{"formula": "GaMn3N", "sg": "No. 221", "measured": "volume 11.85 Å³/atom (diffraction)", "xc": "LAK", "remark": "doubtful", "volume [Å³/atom]": 13.8}
{"formula": "TaN", "sg": "No. 194", "measured": "volume 9.89 Å³/atom (diffraction)", "xc": "PBEsol", "volume [Å³/atom]": 10.6}
{"formula": "AgRbO", "sg": "No. 139", "measured": "volume 23.74 Å³/atom (diffraction)", "xc": "TPSS", "volume [Å³/atom]": 25.3}
{"formula": "Co4AlSiO8", "sg": "F-43m", "case": "+2.4% uniaxial strain along [111]", "xc": "PBE", "volume [Å³/atom]": 10.0}
{"formula": "VTaTi2Ge2Si6", "sg": "No. 5", "case": "-2% [010] uniaxial strain", "xc": "PBEsol", "volume [Å³/atom]": 13.8}
{"formula": "GaCuS2", "sg": "No. 25", "measured": "GaCuS2 (I-42d): volume 18.72 Å³/atom (diffraction)", "xc": "r2SCAN", "volume [Å³/atom]": 18.6}
{"formula": "WTeO6", "sg": "No. 103", "xc": "PBEsol", "volume [Å³/atom]": 13.2}
{"formula": "GaBe3", "sg": "No. 187", "xc": "PET-OMAD-S (machine-learned potential)", "remark": "doubtful: it relaxed to a cell whose proportions differ from the given one's by over 8%", "volume [Å³/atom]": 10.6}
{"formula": "FeMgSe2", "sg": "No. 8", "xc": "PET-OMat-S (machine-learned potential)", "volume [Å³/atom]": 25.1}
{"formula": "HfMg2GeO6", "sg": "No. 146", "xc": "SevenNet-0 (machine-learned potential)", "volume [Å³/atom]": 10.9}
{"formula": "Cr2SbTe", "sg": "No. 187", "case": "-2.4% isotropic strain within the (0001) plane", "xc": "r²SCAN+rVV10", "volume [Å³/atom]": 21.5}
{"formula": "RbMnSb", "sg": "P4/nmm", "measured": "volume 31.60 Å³/atom (diffraction)", "xc": "PBEsol", "volume [Å³/atom]": 29.6}
{"formula": "h-BN", "case": "+1.2% [11-20] uniaxial strain", "measured": "unstrained BN (P63/mmc): volume 9.04 Å³/atom (diffraction)", "xc": "GFN1-xTB (tight binding)", "volume [Å³/atom]": 9.3}
{"formula": "InCuAgCo3", "sg": "No. 187", "case": "external pressure of 2.5 GPa", "xc": "PET-OMat-S (machine-learned potential)", "volume [Å³/atom]": 13.8}
{"formula": "NiCoPAs", "sg": "No. 25", "case": "external pressure of 8 GPa", "xc": "PBEsol", "volume [Å³/atom]": 12.2}
{"formula": "Au4MgGe", "sg": "P-6m2", "xc": "PBE", "volume [Å³/atom]": 18.3}